Computed values

crystal & space group & case & theory & remark & result & experimental value \\
\hline
Zr2NbSb & P4/mmm & - & PBEsol & without LO-TO splitting & highest optical phonon frequency at Γ 213 cm^-1 & - \\
ordered Mg0.6Cd0.4S & R3m & - & rev-vdW-DF2 & - & effective mass of electrons 0.18 m0 & - \\
ordered Sn1.5Ge1.5Pb & R3m & - & BEEF-vdW & - & DOS near EF (about ±0.2 eV) 0.133 states/eV per atom & - \\
BaRhIrSn2 & I-4m2 & +2.4% biaxial strain in the (100) plane, other dimensions held & r2SCAN & - & mean nearest-neighbour distance 2.828 Å; shortest Ir–X distance (X in the first shell) 2.621 Å; distance from iridium to the furthest atom in its first coordination sphere 2.639 Å & - \\
CaGe2O5 & P-1 & at 6 GPa & PET-OMat-S+D3(BJ) (machine-learned potential) & - & volume 11.0 A^3/atom & CaGe2O5 (P-1) at ambient pressure: volume = 11.35 Å³/atom (diffraction) \\
La2MnCo3As4 & P-4m2 & - & r2SCAN & - & volume 17.5 A^3/atom & - \\
Pb2ZnGe2O7 & P-42_1m & - & PBEsol & - & direction-averaged hole mass mh (harmonic mean) 2.615 m0 & - \\
Ca3FeNb2O9 & P-3m1 & - & PBEsol & - & DOS near EF (about ±0.4 eV) 0.160 states/eV per atom; electron spin polarization in an energy window around EF -86.24 %; largest single-site spin moment (m_max) 3.567 μB & - \\
Co5NiCu4 & P3m1 & - & r2SCAN & - & volume 11.1 A^3/atom & - \\
Sr2Lu2O5 & P4/mmm & - & v2-sregTM & doubtful & direction-averaged hole mass mh (harmonic mean) 1.619 m0 & - \\
ScMnC2 & P4/nmm & - & PBEsol+SOC & - & total magnetic moment per atom 0.26 μB/atom & - \\
K4CuAgSbBi & Cm & +1.5% uniaxial strain along [001], other dimensions held & GW (G₀W₀@r2SCAN) & - & theoretical E_gap 1.71 eV & - \\
Mg2HgSSe2 & Cmc2_1 & - & LDA & - & θD from elastic constants 180.2 K & - \\
EuFCl & P4/nmm & -1% uniaxial strain along [001] & r2SCAN & - & total magnetic moment per atom 2.33 μB/atom & - \\
CaC2 & I4/mmm & +4.5% biaxial strain in the (001) plane, other dimensions held & PBEsol & without LO-TO splitting & highest optical phonon frequency at Γ 1860 cm^-1 & unstrained CaC2 (I4/mmm): highest zone-centre phonon = 1860 cm⁻¹ (powder) \\
Fe6NO & R-3 & - & HSE06 & doubtful & volume 11.5 A^3/atom & - \\
IrBiTe & Pmn2_1 & - & WC & doubtful: it includes the strain energy of another functional's geometry & heat of formation -0.24 eV per atom & - \\
Eu & P6_3/mmc & - & SevenNet-l3i5 (machine-learned potential) & - & volume 43.4 A^3/atom & Eu (Im-3m): volume = 47.13 Å³/atom (5 K, diffraction) \\
CoPt6Mn5 & Cmmm & - & PET-OMat-S (machine-learned potential) & - & heat of formation -0.33 eV per atom & - \\
MgCePt2P2 & P-3m1 & - & HSE06 & - & heat of formation -1.19 eV per atom & - \\
CdMg5Te6 & P3m1 & - & r2SCAN & - & volume 34.0 A^3/atom & - \\
PdTe & Fm-3m & - & PET-OMAD-S (machine-learned potential) & - & volume 21.0 A^3/atom & PdTe (P63/mmc): volume = 21.17 Å³/atom (diffraction) \\
SrNiPdSi & R3m & - & SevenNet-l3i5 (machine-learned potential) & without LO-TO splitting & highest optical phonon frequency at Γ 333 cm^-1 & - \\
Ni3Ag2Ga & Cmmm & - & PBEsol & - & volume 12.9 A^3/atom & - \\